Simulation summary

Sc2ZnGeO6 in #187 | HSE | computed band gap 1.45 eV
Sn2SeTe, 2D sheet | rev-vdW-DF2 | hole effective mass (harmonic mean over directions) 0.096 mₑ
InGaN2 in #160, (0001)-plane biaxial strain: +2.25% | GGA-PBEsol | a-axis length 3.426 Å | c lattice constant 16.35 Å | mass per unit volume 6.373 g/cm^3 | mean nearest-neighbour (NN) spacing 2.008 Å | minimum first-shell distance around N 1.924 Å | maximum distance from N to its first-shell neighbors 2.173 Å
FeNi in #221 | GGA-PBE | volume 11.7 Å³ per atom [observed: FeNi (P4/mmm): volume 11.49 Å³/atom (diffraction)]
anatase TiO2, at 4.5 GPa | GGA-PBE | enthalpy relative to the Fd-3m phase -379.9 meV atom⁻¹
Mn2ZrTiO6 in #146 | rigid-ion Morse (force field) (remark: not the ground state; without LO-TO splitting) | highest-frequency Γ mode without LO–TO splitting 783 cm⁻¹
Zn3CdBr8, 2D sheet, in the unit cell of Zn3CoBr8 | LDA | EA 3.84 eV
Sn2GeSi in #115, at 3 GPa | PBE+D3 | softest optical mode frequency at q = 0 (negative if unstable) 48.70 cm⁻¹
cubic BaTiO3 | LDA | hole effective mass (harmonic mean over directions) 1.082 mₑ
Li2TaNbO6 in #225, at 2.5 GPa | LDA | computed band gap 1.96 eV
cubic Cs2ZrI6 | GGA-PBEsol (remark: without LO-TO splitting) | highest-frequency Γ mode without LO–TO splitting 180 cm⁻¹
C in #227, (111)-plane biaxial strain: +0.75% | PBE+D4 | energy difference ΔE with respect to the unstrained lattice 2.464 meV atom⁻¹ | average in-plane stress (tensile positive) 9.132 GPa